Simulation summary

We ran r2SCAN on Hf₄TaFe₅ (space group P4/mmm, tetragonal) and found that its volume per atom is 15.2 Å^3/atom.
When YIrGa₆ (space group P4/mmm, tetragonal) is calculated with r2SCAN, the volume per atom is 18.2 Å^3/atom.
When KTlSn₂Cl₆ (space group C2/c, monoclinic) is calculated with r2SCAN+rVV10, the volume per atom is 29.1 Å^3/atom.
When SbP5O14 (space group Pnma) is calculated with r2SCAN, the volume per atom is 12.8 Å^3/atom.
We ran r2SCAN+U on TlNiTc2O8 (space group C2/m) and found that its volume per atom is 16.5 Å^3/atom.
We ran r2SCAN+rVV10 on CsHTe (space group Amm2, orthorhombic) and found that its volume per atom is 34.8 Å^3/atom.
We ran r2SCAN on Sc₂RhAg (space group Fm3̄m, cubic) and found that its volume per atom is 18.1 Å^3/atom.
When Y₄Ni₂AlGe₄ (space group C2/m, monoclinic) is calculated with r2SCAN, the volume per atom is 19.3 Å^3/atom.
When C14H14Fe2O8Se (space group P-1) is calculated with r2SCAN+rVV10, the volume per atom is 10.6 Å^3/atom.
When Rb₂BaCd₂Se₄ (space group C2/m, monoclinic) is calculated with r2SCAN+rVV10, the volume per atom is 32.9 Å^3/atom.
We ran r2SCAN on Co₂PtTe₄ (space group Fd3̄m, cubic) and found that its volume per atom is 22.2 Å^3/atom.
We ran r2SCAN+rVV10 on BaPaBeAs₃ (space group P2₁/m, monoclinic) and found that its volume per atom is 26.8 Å^3/atom.
We ran r2SCAN+rVV10 on Ag₂CuPdCl₆ (space group P1, triclinic) and found that its volume per atom is 22.3 Å^3/atom.
When SrLa3Ru (space group Pm-3m) is calculated with r2SCAN, the volume per atom is 37.4 Å^3/atom.
We ran r2SCAN on CaYAuSe₃ (space group Cmcm, orthorhombic) and found that its volume per atom is 24.3 Å^3/atom.
When InGeF₃ (space group Cm, monoclinic) is calculated with r2SCAN+rVV10, the volume per atom is 19.6 Å^3/atom.
We ran r2SCAN+rVV10 on La8Ge3PTe4 (space group R-3m) and found that its volume per atom is 32.0 Å^3/atom.
We ran r2SCAN on LaMgZn₅ (space group Pnma, orthorhombic) and found that its volume per atom is 18.1 Å^3/atom.
We ran r2SCAN+rVV10 on C₁₅H₁₈O₃S₂ (space group Cc, monoclinic) and found that its volume per atom is 9.4 Å^3/atom.
We ran r2SCAN+rVV10 on C₄H₆NO₅Rh (space group P2₁/c, monoclinic) and found that its volume per atom is 10.1 Å^3/atom.
We ran r2SCAN on BaPdPtAu₃ (space group P6̄m2, hexagonal) and found that its volume per atom is 20.9 Å^3/atom.
We ran r2SCAN+rVV10 on C₁₀H₁₀BrO₅P (space group P1̄, triclinic) and found that its volume per atom is 9.9 Å^3/atom.
When Ti₄Mo₃Ni (space group Pmmm, orthorhombic) is calculated with r2SCAN, the volume per atom is 15.1 Å^3/atom.
We ran r2SCAN on ScRhZn₂ (space group Pmmn, orthorhombic) and found that its volume per atom is 15.2 Å^3/atom.
We ran r2SCAN on CmZnAsO (space group P4/nmm) and found that its volume per atom is 17.9 Å^3/atom.
When trigonal lithium potassium sulfate is calculated with r2SCAN, the volume per atom is 14.1 Å^3/atom. As measured, KLiSO4 (P63) has a volume of 14.12 Å³/atom (diffraction).
We ran r2SCAN on TiPd12Al3 (space group P4/mmm) and found that its volume per atom is 14.6 Å^3/atom.
When La₃Au₂Ga₉ (space group Immm, orthorhombic) is calculated with r2SCAN, the volume per atom is 20.5 Å^3/atom.
We ran r2SCAN+rVV10 on C₁₂H₁₃NO₄ (space group P1̄, triclinic) and found that its volume per atom is 8.9 Å^3/atom.
When ZrPtAu (space group Cmcm, orthorhombic) is calculated with r2SCAN, the volume per atom is 18.1 Å^3/atom.
We ran r2SCAN on LaY₃S₄ (space group Pm3̄m, cubic) and found that its volume per atom is 22.3 Å^3/atom.
We ran r2SCAN+U on Sr2CoRhO6 (space group C2/m) and found that its volume per atom is 11.9 Å^3/atom.